Formula & Space group & Case & Method & Remark & Result & experiment \\
\hline
Au3 Y1 & Pmmn, no. 59 & axes a < c < b & r2SCAN & - & lattice constant a 5.016 Å; lattice constant b 6.198 Å; lattice constant c 5.103 Å & - \\
the 180° domain wall on (11-20) in wurtzite Al0.917Lu0.083N & - & the armchair inversion boundary, one random arrangement of 240 sites & r2SCAN+rVV10 & - & lattice constant a (of a single domain) 3.153 Å; lattice constant c (of a single domain) 5.021 Å & - \\
wurtzite Al0.67Sc0.33N carrying Ti on the cation sublattice at 2.08% site occupancy and C on the anion sublattice at 2.08% site occupancy & - & stress-free, one quasi-random Al31Sc16TiCN47 cell & r2SCAN & not checked against measurements & lattice constant a 3.274 Å; lattice constant c 5.002 Å & - \\
sphalerite-type GaN with Sc occupying 66.7% of the cation sublattice & - & stress-free, one quasi-random Sc32Ga16N48 cell & r2SCAN & - & lattice constant a 4.749 Å & - \\
layered hexagonal (held flat) AlN with Gd on 16.7% of the cation sites & - & clamped to the wurtzite phase's (0001) plane at +1% biaxial strain, one quasi-random Al40Gd8N48 cell & LDA & not checked against measurements & lattice constant a 3.240 Å; lattice constant c 4.592 Å & - \\
sphalerite-type Al0.75Sc0.25N with Lu occupying 8.33% of the cation sublattice & - & stress-free, one quasi-random Al32Sc12Lu4N48 cell & r2SCAN+rVV10 & not checked against measurements & lattice constant a 4.549 Å & - \\
Al3 Hf2 & Fdd2, no. 43 & axes c < a < b & r2SCAN & - & lattice constant a 9.493 Å; lattice constant b 13.765 Å; lattice constant c 5.496 Å & a = 9.529, b = 13.763, c = 5.522 Å (on the paper's own axes) \\
Pca2₁ HfO2 with 12.5% Er on cation sites, compensated by vacancies on 3.12% of O sites & - & stress-free, one quasi-random Hf28Er4O62 cell & r2SCAN+rVV10 & not checked against measurements & lattice constant a 5.241 Å; lattice constant b 5.053 Å; lattice constant c 5.104 Å & - \\